Calculated properties

RuIr2NiAl4 (P4mm), (110) surface, 6.3 Å film by HSE06 -> N(E) within ~0.2 eV of E_F 0.346 states/eV per atom
CuTa2O6 (copper(II) tantalate) (P-1, no. 2) by LDA+U (remark: not the ground state; doubtful) -> hole effective mass (harmonic mean over directions) 1.119 m0
In3Al3As5Sb (P3m1), neutral Al vacancy (next to 1 As and 3 Sb), 36-atom cell, from the pure elements by vdW-DF-C09 (remark: doubtful: it includes the strain energy of another functional's geometry) -> E_f 2.2 eV
Sc2Cr2CSi2 (C2/m), (100) surface, 8.5 Å film by SevenNet-0 (machine-learned potential) -> surface energy per unit area 2.3 J/m^2
In9Ga3SbSe11 (Cm), close pair by LDA (remark: doubtful: it includes the strain energy of another functional's geometry) -> E_int of the pair (< 0 for attraction) -0.212 eV
Au3Sb2 (P21/c, no. 14), silver dopant on a gold site (6-fold site), site fraction 1/18 by HSE06 -> energy of substitution 0.3 eV
NiCo5Fe6(10-10) slab (P-3m1, no. 164), 10.3 Å thick film by PBEsol (remark: doubtful: the result may have an error that comes from the set-up or the analysis) -> max. atomic spin moment m_s 2.925 μB
OsCeSi3 (I4mm, no. 107), neutral vacant silicon site (5-fold site), supercell of 25 atoms by HSE06 -> N(E) within ~0.4 eV of E_F 0.459 states/eV per atom
Co2CuSrF8(010) slab (Cmmm, no. 65), 10.8 Å thick film by r2SCAN -> workfunction 5.7 eV
Sr5Ca (Pmmn), (010) surface, 12.5 Å film by HSE06 -> calculated E_g 0.0 eV
SrTeO4 (strontium tellurate) (P2/c, no. 13) by r2SCAN -> calculated lowest direct bandgap 2.625 eV
InNbMg2 (P4/mmm, no. 123), cadmium dopant on an indium site, site fraction 1/8 by PBEsol -> N(E) within ~0.4 eV of E_F 0.419 states/eV per atom
Hf4SiN3 (P63/mmc, no. 194), neutral vacant hafnium site (6-fold site), supercell of 48 atoms by v2-sregTM (remark: doubtful) -> N(E) within ~0.4 eV of E_F 0.267 states/eV per atom
Pd4Lu3 (R-3, no. 148), neutral vacant lutetium site, 28-atom supercell, Lu-rich conditions by PET-OMAD-S (machine-learned potential) -> E_f 3.1 eV
AgAlO2 (silver aluminate) (I-42d, no. 122), (110)-oriented surface, 5.2 Å thick film by HISS -> calculated E_g 3.6 eV; vs experimental value: bulk AgAlO2 (Pna21): band gap = 2.95 eV (powder)
ordered HfS1.5Se0.5, tellurium dopant on a selenium site in a sheet, site fraction 1/6 by r2SCAN -> energy of substitution 0.9 eV
orthorhombic Sb2Se3 (Pnma) by DD-RSH-CAM -> calculated E_g 1.3 eV; vs experimental value: band gap = 1.2 eV (orthorhombic)
wurtsalt ZnZrN2 (P3m1), Si substituting for N (6-fold site), 1 in 18 by AM05 -> net spin magnetic moment per cell 0.998 μB, max. atomic spin moment m_s 0.190 μB
Sn3SiSeO7 (C2) by r2SCAN -> hole effective mass (harmonic mean over directions) 1.532 m0
Fe3Ge (Fm-3m, no. 225), chromium dopant on an iron site (next to 8 Fe), site fraction 1/24 by PBEsol (remark: doubtful: the cell isn't fully relaxed) -> N(E) within ~0.4 eV of E_F 0.940 states/eV per atom, electron spin polarization in an energy window around E_F 2.25 %, net spin magnetic moment per cell 33.39 μB, max. atomic spin moment m_s 2.581 μB
B2 CuPd (Pm-3m, no. 221), rhenium dopant on a copper site, site fraction 1/16 by HSE06 -> N(E) within ~0.4 eV of E_F 0.302 states/eV per atom
Al2Ru3Nb (P4/mmm, no. 123), gallium dopant on an aluminum site, site fraction 1/8 by r2SCAN -> energy of substitution 0.7 eV
TaPd (P4/mmm), (110) surface, 9.8 Å film by r2SCAN -> workfunction 4.3 eV
Sn2Ga3CoLa3 (P-62m, no. 189) by PBEsol+DMFT -> maximum dynamically screened moment of a d shell in the paramagnetic state 0.333 μB, largest instantaneous d-electron local moment 1.494 μB, quasiparticle mass renormalization 1.254